{"formula": "wurtzite AlN", "sg": "P63mc", "case": "(10-10) surface, 13.5 Å film", "observed": "AlN (P63mc): ionisation energy 9.5 eV (air-exposed epitaxial film, unchanged after sputter and anneal, synchrotron ARUPS)", "xc": "TPSS", "valence band maximum below the vacuum level [eV]": 5.63}
{"formula": "Rb4PtPdC4 (11-20) surface", "sg": "P-3m1", "case": "5.3 Å slab", "xc": "PBEsol", "valence band maximum below the vacuum level [eV]": 1.41}
{"formula": "δ-TiN (0 0 1) surface", "case": "4.2 Å slab", "xc": "PBE", "γ_surf [J/m^2]": 1.32}
{"formula": "CuPt-ordered GaP0.5As0.5 (11-20) surface", "case": "8.0 Å slab", "xc": "LDA", "remark": "doubtful: it includes the strain energy of another functional's geometry", "γ_surf [J/m^2]": 0.90}
{"formula": "CdTeMoO6", "sg": "P-42_1m", "observed": "volume 14.05 Å³/atom (diffraction)", "xc": "r2SCAN+D3(BJ)", "average volume per atom [Å³ per atom]": 13.9}
{"formula": "ZnSiP2", "sg": "R3m", "case": "(11-20) surface, 7.5 Å film", "xc": "PBE", "E_vac − E_CBM [eV]": 4.76}
{"formula": "Pb6SSe5", "sg": "C2/m", "case": "(010) surface, 19.7 Å film", "xc": "PBE", "E_vac − E_CBM [eV]": 4.19}
{"formula": "HfTi2Nb3C3N3", "sg": "Cm", "xc": "PBEsol", "average volume per atom [Å³ per atom]": 10.6}
{"formula": "Sr3AlN3", "sg": "P6_3/m", "xc": "PET-OMat-S (machine-learned potential)", "Hill shear modulus [GPa]": 34.01, "VRH Young's modulus [GPa]": 85.04, "c11 [GPa]": 93.72, "c12 [GPa]": 24.31, "c13 [GPa]": 42.50, "c33 [GPa]": 112.4}
{"formula": "VNiSi", "sg": "F-43m", "case": "neutral vanadium on the nickel site, 24-atom supercell", "xc": "PBE", "remark": "doubtful", "DOS within ~0.4 eV of EF [states/eV per atom]": 0.701, "spin polarisation in the vicinity of the Fermi level [%]": 41.01}
{"formula": "ordered Mg0.5Zn0.5O", "sg": "R-3m", "observed": "Mg0.5Zn0.5O (alloy): band gap 4.5 eV (film)", "xc": "HSE06@PBE", "computed bandgap [eV]": 4.75}
{"formula": "HfTa4C5", "sg": "R-3m", "case": "Ti_Hf, sublattice concentration 1/4", "xc": "r2SCAN+D3(BJ)", "DOS within ~0.4 eV of EF [states/eV per atom]": 0.278}
{"formula": "Sr2Ca2Al6O13", "sg": "Fmm2", "xc": "PW91", "remark": "doubtful: it includes the strain energy of another functional's geometry", "ΔEf [eV atom⁻¹]": -3.05}
{"formula": "WPtNi", "sg": "Imm2", "case": "(100) surface, 6.8 Å film", "xc": "PBE", "work function Φ [eV]": 4.39}
{"formula": "As3P", "sg": "R-3m", "case": "(10-11) surface, 21.7 Å film", "xc": "SCAN", "work function Φ [eV]": 4.48}
{"formula": "ordered In0.875Al0.125N", "sg": "P-42m", "case": "neutral H_i, 32-atom supercell", "xc": "PBE", "maximum host-atom displacement [Å]": 0.226}
{"formula": "Si2P2S (0 1 0) surface", "sg": "Cmc2_1", "case": "9.4 Å slab", "xc": "PBE", "valence band maximum below the vacuum level [eV]": 5.41}
{"formula": "CoNiCdGe (1 1 0) surface", "sg": "P4mm", "case": "4.0 Å slab", "xc": "LDA", "DOS within ~0.2 eV of EF [states/eV per atom]": 1.372}
{"formula": "TiGeSi", "case": "film, in (010) orientation,, around 8 Å in thickness, indices relative to the ordered structure's axes, outermost Ge exchanged for Ta", "xc": "PW91", "DOS within ~0.2 eV of EF [states/eV per atom]": 0.727}
{"formula": "Ti2WSi6", "sg": "C222", "xc": "PBEsol", "ΔEf [eV atom⁻¹]": -0.60}
{"formula": "Mo3CP2", "sg": "R32", "case": "S_C, sublattice concentration 1/4", "xc": "PBEsol", "cell parameter a [Å]": 5.440, "cell length c [Å]": 9.242, "mean distance between the dopant and its 6 nearest neighbours [Å]": 2.427, "relative change in volume per atom [%]": 2.519}
{"formula": "GaSb", "sg": "P3m1", "case": "Pb_Ga, sublattice concentration 1/18", "xc": "PBE", "remark": "doubtful", "energy of substitution [eV]": 0.93}
{"formula": "AgAlTe2 (11-20) surface", "sg": "P3m1", "case": "4.4 Å slab", "observed": "bulk AgAlTe2 (chalcopyrite, I-42d): band gap 2.2 eV", "xc": "PBE", "computed direct gap Eg,dir [eV]": 2.417}
{"formula": "Ca2ZnCdO4", "sg": "P-42m", "xc": "PBE", "density [g cm⁻³]": 4.177, "mean NN distance [Å]": 2.113, "cell parameter a [Å]": 5.190, "cell length c [Å]": 4.751, "average distance between Cd and its 4 nearest neighbours [Å]": 2.232, "average distance between Ca and its 4 nearest neighbours [Å]": 2.245}